Lu2In (P63/mmc): calculated and measured properties

### Lattice constant c
| source | value | notes |
|---|---|---|
| r²SCAN | 6.547 Å | calculated |
| GGA-PBEsol | 6.468 Å | calculated |
| measured | 6.569 Å | powder |

### Lattice constant a
| source | value | notes |
|---|---|---|
| r²SCAN | 5.24 Å | calculated |
| GGA-PBEsol | 5.19 Å | calculated |
| measured | 5.239 Å | powder |